With DFT-PBEsol, we obtain for hexagonal rhenium diboride (external pressure of 8 GPa) a volume per atom of 8.8 Å^3/atom. In the lab, ReB2 (P63/mmc) at ambient pressure shows a volume of 9.08 Å³/atom (diffraction).

Calculations on WPdSi in F-43m with PET-OMat-S (machine-learned potential) (remark: doubtful: the cell is unstable against strain in DFT) yield a second-order elastic constant C11 of 107.4 GPa, a second-order elastic constant C12 of 180.0 GPa and a second-order elastic constant C44 of -61.96 GPa.

Calculations on tetragonal Ti2CuAl in I4/mmm with DFT-r2SCAN yield an in-plane ρ0 × λ (⊥ c) of 6.758 10⁻¹⁶ Ω m² and a ρ0λ along c of 10.25 10⁻¹⁶ Ω m².

Calculations on cubic AuAgIn in F-43m with PET-OMat-S (machine-learned potential) yield a Hill-averaged shear modulus GH of 0.59 GPa, a VRH Young's modulus of 1.77 GPa, a second-order elastic constant C11 of 62.00 GPa, a second-order elastic constant C12 of 61.68 GPa, a second-order elastic constant C44 of 1.29 GPa and a Poisson's ratio from the Hill-averaged bulk and shear moduli of 0.495.

Calculations on trigonal PbAs2O6 in P-31m (in the PbSb2O6 lattice) with PET-OMAD-S (machine-learned potential) yield a lowest q = 0 optical phonon frequency ν_opt (minus sign if imaginary) of 44.94 1/cm.

With DFT-PBEsol, we obtain for Ga3AlP4 in R3m (on the lattice of Ga3AlAs4) an average distance from each atom to its closest neighbor of 2.452 Å and a P-site bond length averaged over the 4 nearest neighbours of 2.454 Å.

Calculations on YGaN2 in P-4m2 (-3% biaxial strain in the (001) plane) with DFT-r2SCAN yield a directional harmonic mean hole mass ⟨1/mh*⟩⁻¹ of 1.318 m_0, a ΔE vs. the undeformed cell of 13.11 meV/atom and an average of the two in-plane principal stresses (tension taken as positive) of -4.868 GPa.

Calculations on cubic ordered KI0.25Cl0.75 in Pm-3m with PET-OMAD-S (machine-learned potential) yield a Hill-averaged shear modulus GH of 8.46 GPa, a VRH Young's modulus of 21.63 GPa, a Γ-point frequency of the computational cell's topmost phonon branch of 176.1 1/cm, an E_mix (ref. KCl and KI, both Fm-3m) of 41.49 meV/atom, a Poisson's ratio from the Hill-averaged bulk and shear moduli of 0.279 and a polycrystalline longitudinal sound velocity of 3.416 km/s.

With GW (G0W0 from PBE), we obtain for trigonal YAlN2 in P3m1 (+3% (0001) biaxial strain, out-of-plane dimension fixed) a calculated bandgap of 2.55 eV.

Calculations on MgGeN2 in R-3m with rev-vdW-DF2 yield an electron effective mass of 0.39 m_0.

With DFT-PBEsol, we obtain for body-centered cubic tantalum (+1.5% (001) biaxial strain, out-of-plane dimension fixed) a phonon-limited basal-plane resistivity at 300 K of 14.30 micro-ohm cm, a ρph(300 K) along c of 13.84 micro-ohm cm, a total EPC strength λ of 0.993 and a 300 K electron mean free path of 3.361 nm. Measurements on unstrained Ta (Im-3m) find a resistivity of 12.45 μΩ cm (293 K) and an electron–phonon coupling constant of 0.65. Measurements on unstrained Ta (bcc, Im-3m) find a resistivity of 13.1 μΩ cm (300 K).

With GW (G0W0 from PBE), we obtain for cubic diamond (carbon) a calculated smallest direct gap of 7.385 eV. Measurements on it find a smallest direct gap of 7.12 eV (diamond, single crystal, 133 K, reflectance).

Calculations on wurtzite cadmium selenide in P63mc with GW (G0W0 from PBEsol) yield a calculated smallest direct gap of 1.267 eV. When CdSe (P63mc) is measured, the band gap is 1.74 eV (hexagonal).

Calculations on tetragonal CdF2 (cadmium fluoride) in P42/mnm with DFT-PBEsol (remark: without LO-TO splitting) yield an ω_max(Γ) of 453 1/cm. Experiment gives CdF2 (Fm-3m) a highest zone-centre phonon of 315 cm⁻¹ (300 K, Raman scattering).

Calculations on rhombohedral CaB2SnO6 in R-3 with DFT-PBEsol yield a second-order elastic constant C33 of 138.2 GPa, a second-order elastic constant C44 of 51.11 GPa, a Poisson's ratio from the Hill-averaged bulk and shear moduli of 0.290, a polycrystalline longitudinal sound velocity of 7.013 km/s, a transverse wave speed cT in a polycrystalline solid of 3.811 km/s and a θD^el of 568.7 K.

With WC, we obtain for Ti2Mo2CN in I-4m2 a density of states within about 0.2 eV of the Fermi energy of 0.800 states/eV per atom.

Calculations on Rb3AgBr4 in Pm-3m with PET-OMAD-S (machine-learned potential) yield a Hill-averaged shear modulus GH of 8.30 GPa, a VRH Young's modulus of 22.08 GPa, a Γ-point frequency of the computational cell's topmost phonon branch of 124.3 1/cm, a Poisson's ratio from the Hill-averaged bulk and shear moduli of 0.330, a polycrystalline longitudinal sound velocity of 2.853 km/s and a transverse wave speed cT in a polycrystalline solid of 1.438 km/s.

With WC, we obtain for Ru3Al in Immm a density of states within about 0.2 eV of the Fermi energy of 0.923 states/eV per atom and a mean magnitude of the group velocity on the Fermi surface of 3.201 10⁵ m/s.

Calculations on trigonal In2AlN3 in P3m1 with rSCAN yield a directional harmonic mean hole mass ⟨1/mh*⟩⁻¹ of 0.264 m_0.

Calculations on rocksalt rubidium hydride with DFT-PBE yield a volume per atom of 27.7 Å^3/atom. Experiment gives it a volume of 27.50 Å³/atom (diffraction).

With DFT-PBE, we obtain for galena (lead(II) sulfide) (remark: doubtful) a Γ-point frequency of the computational cell's topmost phonon branch of 111.2 1/cm.

Calculations on TaNbN in P4/nmm with DFT-r2SCAN yield a volume per atom of 13.1 Å^3/atom.

Calculations on PtCoO2 delafossite with DFT-PBEsol yield an a of 2.809 Å, a c of 17.72 Å, a ρ of 11.76 g/cm^3 and an average distance from each atom to its closest neighbor of 1.913 Å. In the lab, it shows a = 2.823, c = 17.808 Å (delafossite, hexagonal setting, powder XRD).

Calculations on rhombohedral AlBN2 in R3m (-1.6% isotropic strain within the (0001) plane) with DFT-PBEsol yield a Hill-averaged shear modulus GH of 152.0 GPa, a VRH Young's modulus of 386.0 GPa, a second-order elastic constant C11 of 500.5 GPa, a second-order elastic constant C12 of 184.2 GPa and a second-order elastic constant C13 of 110.0 GPa.